Crystal; Space group; expt.; Method; Remark; Formation energy from the elements [eV atom⁻¹]
WPt4Ir3; No. 139; -; PET-OMat-S (machine-learned potential); -; -0.06
Mo3Pt5; P4/mmm; -; vdW-DF-cx; doubtful: it includes the strain energy of another functional's geometry; -0.34
Ta3ZnN; No. 63; -; TM; doubtful: it includes the strain energy of another functional's geometry; -0.59
Ti4CoAg3; No. 123; -; HSE06; -; -0.04
Mg3Y2Co2; C2/m; -; r2SCAN; -; -0.04
Ti5GeSi2; No. 140; -; SevenNet-0 (machine-learned potential); -; -0.78
MoV2N; No. 129; -; OFR2; -; -0.46
TaNbPt3; No. 99; -; PBEsol; -; -0.66
AuHg5; No. 11; -; GAM; doubtful: it includes the strain energy of another functional's geometry; 0.35
Cu3AgGa5; No. 119; -; PET-OMAD-S (machine-learned potential); -; -0.05
CsCl-type PdIn; -; formation enthalpy -122.8 kJ/mol (powder, 320 K, liquid-tin solution calorimetry); r2SCAN; -; -0.57
Sr3Sc2O7; I4/mmm; -; AM05; doubtful: it includes the strain energy of another functional's geometry; -2.74
Pd7Al; No. 139; -; HSE06; -; -0.42
SrTlO3; No. 221; -; SCAN; -; -1.42
CrPt; No. 51; -; r2SCAN; "not the ground state; doubtful"; -0.05
Sn2As2Se; No. 166; -; LDA; doubtful: it includes the strain energy of another functional's geometry; 0.02